formula	symmetry	case	functional	remark	volume [Å³ per atom]	observed
Al2Ga2P2AsSb	Pmm2	-	DFT (r2SCAN)	-	23.0	-
BaCaF2	R-3m	+0.8% uniaxial strain along [11-20]	DFT (PBEsol)	-	25.6	-
Ca2HfZrSbP3	Pm	(001)-plane biaxial strain: +1%	hybrid DFT (HSE06)	-	23.0	-
K2Mg2PBi	P4mm	-	PET-MAD-S 1.6 (machine-learned potential)	-	28.9	-
LuAlO3	P21/m	-	DFT-LDA	-	12.6	-
KRhTeSe	R3m	-	hybrid DFT (HSE06)	-	25.4	-
NaAgS	Cmme	-	TM	doubtful: it relaxed to a cell whose proportions differ from the given one's by over 8%	23.1	-
Co8SiGe3	Pm-3m	-	DFT (PBEsol)	-	12.5	-
Ge3S2BrCl	Cm	-	DFT (PBEsol)	-	24.0	-
Ba2Cu2Cd2S5	C2/m	-	PET-OMAD-S+D3(BJ) (machine-learned potential)	-	21.1	-
Pd3NiSi2	P-4m2	-	SCAN+rVV10	-	14.2	-
LaScAl2	P4/mmm	-	DFT (r2SCAN)	-	23.3	-
Ga7AlN5As3	P3m1	(0001)-plane biaxial strain: -1.5%	DFT (PBEsol)	-	14.7	-
TaGe2	I4/mmm	-	DFT (PBEsol)	-	15.9	TaGe2 (P6222): volume 15.79 Å³/atom (diffraction)
Rh2Cu3	R-3m	-	HSE03	-	12.8	-
w-AlN	-	(10-10)-plane biaxial strain: -2.4%	PBEsol+D3(BJ)	-	10.0	unstrained AlN (P63mc): volume 10.43 Å³/atom (diffraction)
BaPdLiGa	R3m	-	DFT (r2SCAN)	-	24.5	-
NaGaS2	I4/mcm	-	hybrid DFT (HSE06)	-	22.1	-
Hg5S2Se3	Imm2	-	DFT (PBEsol)	-	27.4	-
Ag2RhCu	P4mm	-	DFT (r2SCAN)	-	14.9	-
SnSi3	P-3m1	-	DFT (PBEsol)	-	23.3	-
SnPbGe3Si3	Pm	+0.8% biaxial strain in the (001) plane	DFT (PBEsol)	-	25.2	-
SrPb2Bi	P4/mmm	-	DFT (r2SCAN)	-	31.8	-
Ca2CuAuGa	Cm	-	HSE12s	-	22.5	-
AgHg2GaTe4	I-42m	-	PET-OMAD-S+D3(BJ) (machine-learned potential)	-	31.0	-
Li2PdO3	C2/m	-	DFT (r2SCAN)	-	9.0	-
Ti5Pd	Cmmm	-	DFT (PBEsol)	-	16.0	-
AgLiHgSiSe4	I-4	-	PBEsol+D3(BJ)	-	23.8	-
Pb3ZnS2Te2	R3m	-	DFT (PBEsol)	-	34.5	-
PbBi2S4	R-3m	-	r2SCAN+rVV10	-	26.1	PbBi2S4 (Pnma): volume 24.86 Å³/atom (diffraction)
BiCuOTe	P4/nmm	-	DFT-LDA	-	18.4	-
Ga3AsSb2	Pmm2	-	DFT (PBEsol)	-	26.5	-